DFT results

formula; space group; system; functional; remark; result; experiment
YCoGa5; P4/mmm; Ca_Y, site fraction 1/4; DFT (PBEsol); doubtful: it includes the strain energy of another functional's geometry; substitutional energy 0.93 eV; -
CdO; Fm-3m; (001) surface, 7.2 Å film; DFT (PBE); -; "mean nearest-neighbor separation 2.383 Å; film thickness (nucleus to nucleus) 4.777 Å; minimum interatomic distance 2.378 Å"; -
ZrVSi2; Pmn21; -; DFT-LDA; -; mean density of states in a window of roughly ±0.2 eV centred on E_F 0.666 states/eV per atom; -
SrPbCl4; R-3m; (11-20) surface, 7.5 Å thick film; DFT (PBE); -; CBM depth below vacuum 2.78 eV; -
TaS2 (tantalum(IV) sulfide); R-3m; I_S (site 2 of 2), site fraction 1/16; PBE+D3(BJ); -; mean density of states in a window of roughly ±0.4 eV centred on E_F 0.480 states/eV per atom; -
beta-TaNO; P21/c; -; SevenNet-0 (machine-learned potential); -; atomic volume 10.9 Å³ per atom; volume 10.76 Å³/atom (diffraction)
Ge3Si2C; P3m1; (11-20) surface, 5.6 Å film; DFT (PBEsol); -; "mean nearest-neighbor separation 2.151 Å; film thickness (nucleus to nucleus) 4.743 Å; minimum interatomic distance 1.541 Å"; -
YLu3O3S3; Pm; -; DFT (PBEsol); -; CBM effective mass 0.70 m0; -
MoGeSi; I4mm; (110) surface, 11.5 Å film; DFT (PBE); -; mean density of states in a window of roughly ±0.2 eV centred on E_F 0.537 states/eV per atom; -
BaSn2; P-3m1; Cs_Ba, 11.1% Cs-doped; DFT (PBEsol); doubtful; volume change per atom 1.478 %; -
MnTiI6; R3; sheet, 1 layer; DFT-LDA; -; CBM depth below vacuum 5.39 eV; -
Pb4SnSe5; I4/mmm; (110) surface, 12.1 Å thick film; DFT (PBEsol); -; VBM depth below vacuum 4.24 eV; -
EuCuAs; P63/mmc; Cu_As^{0}, 24-atom supercell; DFT-LDA; -; "mean outward NN displacement Δr around the defect 0.012 Å; maximum atomic displacement in the host lattice 0.030 Å"; -
Au3In; -; (100) film, about 7 Å thick; r2SCAN meta-GGA; -; workfunction 4.79 eV; -
Ni3S2 (nickel subsulphide); R32; (0001) surface, 7.0 Å thick film; r2SCAN meta-GGA; doubtful: it includes the strain energy of another functional's geometry; surface energy 1.43 J m⁻²; -
zincblende gallium(III) antimonide; -; (110) surface, 13.2 Å thick film; PET-OMat-S+D3(BJ) (machine-learned potential); -; surface energy 0.66 J m⁻²; -
MnCoAl2; -; (110)-oriented film, approximately 8 Å thick, with Ga on the outermost Al sites; DFT (PBEsol); -; "mean density of states in a window of roughly ±0.2 eV centred on E_F 0.809 states/eV per atom; spin polarisation near the Fermi level -10.67 %; max. atomic spin moment m_s 2.917 μB"; -
ZrO2 (zirconium oxide); -; (010)-oriented film, approximately 8 Å thick, with Sn on the outermost Zr sites; r2SCAN meta-GGA; -; calculated lowest direct bandgap 2.101 eV; -
Ge5Si; P3m1; Ge_Si^{0}, Si-rich limit, 24-atom supercell; DFT-LDA; doubtful; formation energy -0.07 eV; -
PdSeS; P21/c; Br_S, site fraction 1/8; DFT-LDA; -; calculated energy gap between occupied and unoccupied states 0.000 eV; -
CdTeMoO6; P-421m; sheet, 1 layer; PBE+D3(BJ); -; CBM depth below vacuum 4.77 eV; -
4H-lead diiodide; -; -; PBE+D3(BJ); -; "lattice parameter along the a axis 4.555 Å; cell length c 14.01 Å"; a = 4.56, c = 13.96 Å (4H)
GaAl2As3; I-4m2; -; HSE06@PBE; -; "calculated maximum bandgap in the neighbourhood of the Fermi energy 1.983 eV; calculated energy gap between occupied and unoccupied states 1.983 eV"; -
Zn3NiTiSiO8; R3m; -; DFT (PBEsol); -; "Poisson's ratio (Voigt–Reuss–Hill average) 0.351; polycrystalline longitudinal sound velocity 7.155 km/s; isotropic aggregate V_S 3.429 km/s; Debye temperature from elastic constants 532.0 K"; -